| compound | space group | case | method | remark | result | measured |
|---|---|---|---|---|---|---|
| Cd2HgZnTe2SeS | Pmm2, orthorhombic | - | Stillinger-Weber (force field) | - | volume per atom 28.5 Å3/atom | - |
| Ag2AlF5 | Immm, orthorhombic | - | optPBE-vdW | - | volume per atom 13.6 Å3/atom | - |
| V2CGe | R-3m, rhombohedral | - | DFT-r2SCAN | - | volume per atom 12.0 Å3/atom | - |
| Be2Cu | Fd-3m | - | HISS+SOC | - | calculated band-gap energy 0.00 eV | - |
| GaAsS4 | I-4 | at 3 GPa | DFT-r2SCAN | - | static k value 9.1 | - |
| Sr2CoZnO2Se2 | P3m1 | -1.5% uniaxial strain along [11-20], other dimensions held | LC-ωPBE | not the ground state | calculated band-gap energy 7.29 eV | - |
| Hf2TiZr6Ag3 | Cmmm, orthorhombic | (001) in-plane biaxial strain of +3% | AM05 | - | density of states within about 0.4 eV of the Fermi energy 0.940 states/eV per atom | - |
| MoIrNiZn | I-4m2, tetragonal | - | DFT-PBEsol | - | E_f -0.13 eV per atom | - |
| Mg2SiO4 | Fd-3m | - | AM05 | - | calculated band-gap energy 4.98 eV | Mg2SiO4 (forsterite, Pnma): band gap 8.7 eV (300 K, normal-incidence specular reflectance) |
| Re3SnGe2 | P6/mmm, hexagonal | - | PBEsol+SOC | doubtful | density of states within about 0.2 eV of the Fermi energy 0.888 states/eV per atom | - |
| Sn2SeTe | P4/nmm, tetragonal | - | WC | - | volume per atom 28.7 Å3/atom | - |
| Mn3Fe5 | R32, rhombohedral | - | r2SCAN+rVV10 | - | volume per atom 13.0 Å3/atom | - |
| Sr3Al2As4 | C2/c, monoclinic | ε_biax = +1.5% in the (100) plane, all other strains zero | r2SCAN+D3(BJ) | - | orientationally averaged electronic relative permittivity ε_r,∞ 7.964; isotropically averaged refractive index n(λ → ∞) 2.822 | - |
| B2 RuAl | Pm-3m, cubic | applied [001]–[110] shear of +3% | DFT-r2SCAN | - | density of states within about 0.2 eV of the Fermi energy 0.759 states/eV per atom; mean carrier speed at the Fermi energy 5.786 10⁵ m/s; elastic strain energy 5.024 meV per atom; shear stress τ 4.072 GPa | - |
| Ba2Ga3Si | P-6m2, hexagonal | - | DFT-PBEsol | without LO-TO splitting | top zone-centre optical mode 316 1/cm | - |
| Mg2V2O7 | P-1 | -3% biaxial strain in the (010) plane | DFT-PBEsol | - | volume per atom 11.7 Å3/atom | unstrained Mg2V2O7 (P-1): volume 12.13 Å³/atom (diffraction) |
| BaSrMg4 | F-43m | - | WC | - | E_f -0.16 eV per atom | - |
| WSTe | R3m, rhombohedral | (0001) in-plane biaxial strain of -1% | r2SCAN+rVV10 | - | calculated minimum direct band gap 1.728 eV | - |
| MgFeO2 | P4/mmm, tetragonal | - | DFT-r2SCAN | doubtful: the run may have ended in a false, metastable or unconverged electronic or spin state | lattice constant a 2.987 Å; lattice parameter c 4.288 Å | - |
| SrAsH | P21/m, monoclinic | - | DFT-PBEsol | - | frequency of the lowest Γ-point optical mode (negative values denote imaginary frequencies) 60.10 1/cm | - |
| Ba2LuPO6 | Fm-3m | - | MACE-MPA-0 (machine-learned potential) | - | frequency of the lowest Γ-point optical mode (negative values denote imaginary frequencies) 130.2 1/cm | - |
| TiV2Sn | Ama2, orthorhombic | - | SevenNet-0 (machine-learned potential) | - | volume per atom 16.1 Å3/atom | - |
| La2Pt4ZnAg3 | C222, orthorhombic | ε_biax = +2% in the (100) plane, all other strains zero | r2SCAN+SOC | - | density of states within about 0.2 eV of the Fermi energy 0.351 states/eV per atom; elastic strain energy 12.44 meV per atom; avg. in-plane stress (+ = tension) 4.620 GPa | - |
| Ba2AlO3Br | P4/nmm, tetragonal | - | r2SCAN+D3(BJ) | - | volume per atom 18.1 Å3/atom | - |
| InBi3Sb4O12 | P1 | - | DFT-PBEsol | - | Hill shear modulus 22.19 GPa; VRH Young's modulus 51.20 GPa; highest Gamma-point phonon wavenumber of the calculated cell 662.9 1/cm; Poisson's ratio from the Hill-averaged bulk and shear moduli 0.153; longitudinal wave speed c_L in a polycrystal 2.775 km/s; transverse sound velocity v_t of the polycrystalline aggregate 1.775 km/s | - |
| rock-salt GaN | Fm-3m, cubic | - | DFT-HSE06 | - | calculated minimum direct band gap 4.103 eV | GaN (wurtzite, P63mc): band gap 3.4 eV (at Γ) |
| NaSrP | F-43m, cubic | - | DFT-HSE06 | - | calculated minimum direct band gap 2.533 eV | - |
| VMo2 | I4/mmm, tetragonal | - | rev-vdW-DF2 | - | frequency of the lowest Γ-point optical mode (negative values denote imaginary frequencies) 201.6 1/cm | - |
| RbKAuAs | P21/m | - | r2SCAN+D3(BJ)-ATM | - | frequency of the lowest Γ-point optical mode (negative values denote imaginary frequencies) 44.66 1/cm | - |
| BaAg2SiSe4 | I-42m | +1.5% biaxial strain in the (001) plane | HISS | - | volume per atom 26.6 Å3/atom | - |
| Mn2CoSi | F-43m, cubic | lattice fixed to that of Mn2RuSi | OFR2 | doubtful | net magnetization 0.75 μB/atom | - |
| LiBa2NTe | P4/mmm, tetragonal | - | DFT-r2SCAN | - | density of states within about 0.2 eV of the Fermi energy 0.153 states/eV per atom | - |